Calculated properties

1. Mg<sub>2</sub>AgGaTe<sub>3</sub>Se (Cm, No. 8), Cm configuration, 67% heteroatomic pairs: HSE volume 30.5 Å³/atom
2. Zr<sub>3</sub>AlTe (Cmcm, No. 63): r²SCAN+SOC volume 24.5 Å³/atom
3. CrV<sub>3</sub>P<sub>4</sub> (Pm, No. 6): PET-MAD-S 1.6 (machine-learned potential) volume 12.9 Å³/atom
4. CBrAs (R3m, No. 160), -0.5% (0001) biaxial strain: rVV10 volume 28.2 Å³/atom
5. ordered CdS<sub>0.4</sub>Se<sub>0.2</sub>Te<sub>0.4</sub> (I4mm, No. 107): LAK volume 27.5 Å³/atom
6. Cu<sub>3</sub>AsSe<sub>3</sub> (R3c, No. 161): SevenNet-l3i5 (machine-learned potential) volume 20.2 Å³/atom
7. SrGa6 (P4/mmm): PET-OMat-S (machine-learned potential) volume 21.7 Å³/atom
8. Cd<sub>4</sub>Hf<sub>3</sub>SnO<sub>12</sub> (P-1, No. 2), ε_[001] = -1.5%, uniaxial: r²SCAN volume 12.2 Å³/atom
9. AcLaTl<sub>2</sub>Te<sub>3</sub>Se (Cm, No. 8), Cm configuration, 50% heteroatomic pairs: HSE volume 38.4 Å³/atom
10. ordered Y<sub>2</sub>Si<sub>0.5</sub>Ge<sub>0.5</sub>Te (Imma, No. 74), Imma configuration, 46% heteroatomic pairs: GGA-PBEsol volume 26.3 Å³/atom
11. Sc<sub>2</sub>Bi<sub>2</sub>Sb<sub>2</sub>Te<sub>9</sub> (Cm, No. 8), external pressure of 1 GPa: rev-vdW-DF2 volume 31.8 Å³/atom
12. C6H6N2O4S (Cc): rVV10 volume 10.1 Å³/atom [measured: volume 10.65 Å³/atom (291 K, diffraction)]
13. Cs<sub>2</sub>AgCuBr<sub>6</sub> (I4/mmm, No. 139), +2% (001) biaxial strain: r²SCAN volume 33.0 Å³/atom
14. RuCu<sub>3</sub>Al<sub>3</sub> (R3m, No. 160), ε_[11-20] = +2%, uniaxial: HISS volume 13.7 Å³/atom
15. Hg<sub>4</sub>SnSe<sub>5</sub> (R-3m, No. 166): GGA-PBEsol volume 23.5 Å³/atom
16. Ru<sub>6</sub>SiSb (P4/mmm, No. 123): GGA-PBEsol volume 14.0 Å³/atom
17. ordered ZrTe<sub>0.5</sub>Se<sub>0.5</sub> (Pmc2<sub>1</sub>, No. 26): r²SCAN volume 22.9 Å³/atom
18. NiAl<sub>7</sub> (I4/mmm, No. 139): MACE-MPA-0 (machine-learned potential) volume 15.3 Å³/atom
19. BaCrS<sub>2</sub> (P4/nmm, No. 129): r²SCAN volume 24.4 Å³/atom
20. ordered In<sub>1.25</sub>Ga<sub>0.75</sub>NAs (R3m, No. 160): r²SCAN volume 19.7 Å³/atom
21. SnS2 (R-3m): HSE06+D3 volume 23.7 Å³/atom
22. Y3NbO7 (Cmcm): GGA-PBEsol volume 12.8 Å³/atom
23. Pb<sub>3</sub>Nb<sub>2</sub>TiO<sub>9</sub> (P-3m1, No. 164): GGA-PBEsol volume 12.8 Å³/atom
24. Pb<sub>5</sub>HgSeTe<sub>5</sub> (P3m1, No. 156): r²SCAN volume 33.3 Å³/atom